First-principles data

Formula; Symmetry; System; Theory; Remark; Result; experiment
Cu₇Ni; Fm-3m; -1.6% (001) biaxial strain; EAM (force field); -; mean atomic volume 12 Å³ per atom; -
Ca₃Ce₃Sn₂; Pmmm; -; PBEsol; -; mean atomic volume 28 Å³ per atom; -
wurtzite CuCl; P6₃mc; -1% (0001) biaxial strain; GFN1-xTB (tight binding); -; mean atomic volume 21 Å³ per atom; unstrained CuCl (P63mc): volume = 21.25 Å³/atom (diffraction)
ordered Ta₀.₇₅Nb₀.₂₅Si; Pmmm; -; PET-OMat-S (machine-learned potential); -; ΔHf -0.1 eV per atom; -
ordered AlSe₀.₇₅S₀.₂₅; P3m1; -; HSE06; -; theoretical minimum direct band gap 3.104 eV; -
ordered AlP₀.₅As₀.₅; P3m1; -1.6% strain applied along the [0001] axis; PBEsol; -; "lowest zone-centre optic mode frequency (negative when imaginary) 79.44 cm-1; mean clamped-ion dielectric constant 8.940"; -
InGaN2; P-4m2; -; GFN1-xTB (tight binding); -; mean atomic volume 15 Å³ per atom; -
NaLi₂F₃; I4/mmm; -2% strain applied along the [001] axis; PBE; -; average strain perpendicular to the loading direction 0.548 %; -
Ti₄C₃N; Pm-3m; +1.6% (001) biaxial strain; PBEsol; -; "electronic density of states near the Fermi level (within about 0.2 eV) 0.228 states/eV per atom; strain energy 9.347 meV atom⁻¹; mean in-plane stress σ∥ (positive = tensile) 9.408 GPa"; -
ordered Ta₀.₅Nb₀.₅C; P-6; -; PET-OMAD-S (machine-learned potential); -; ΔHf -0.2 eV per atom; -
AgCrHfS₄; P2/m; +1.6% strain applied along the [100] axis; PET-OMat-S (machine-learned potential); -; mean atomic volume 21 Å³ per atom; -
fcc Au; -; -; PBEsol; -; "electronic density of states near the Fermi level (within about 0.2 eV) 0.285 states/eV per atom; Fermi-surface average of vF 13.37 10⁵ m/s; GH 25.76 GPa; isotropic Young's modulus in the Voigt–Reuss–Hill (VRH) scheme 73.68 GPa; single-crystal elastic constant C11 194.5 GPa; single-crystal elastic constant C12 166.1 GPa"; shear modulus = 28 GPa (fcc, polycrystal), Young's modulus = 80 GPa (fcc, 298 K), C11 = 189 GPa (fcc), C12 = 157 GPa (single crystal, 298 K, adiabatic)
LaLuAl₂O₆; Imm2; -1.5% (100) biaxial strain, out-of-plane dimension fixed; MACE-MPA-0 (machine-learned potential); -; "strain energy 7.290 meV atom⁻¹; mean in-plane stress σ∥ (positive = tensile) -7.524 GPa"; -
Ti₃VSi₄; Pmmm; -; MACE-MPA-0 (machine-learned potential); -; lowest zone-centre optic mode frequency (negative when imaginary) 60.57 cm-1; -
Ga₅P₂AsSb₂; Cm; -3% strain applied along the [001] axis; PBEsol; doubtful: the gap is so narrow that the bands may be inverted; directionally averaged hole effective mass (harmonic mean) 0.121 mₑ; -
BaAg₂SnS₄; I222; +6.75% shear deformation between [100] and [010]; PBE; -; "average distance from each atom to its closest neighbor 2.536 angstrom; shortest center-to-vertex distance in the S coordination polyhedron 2.421 angstrom; longest S–neighbour distance in the first coordination sphere 2.482 angstrom"; -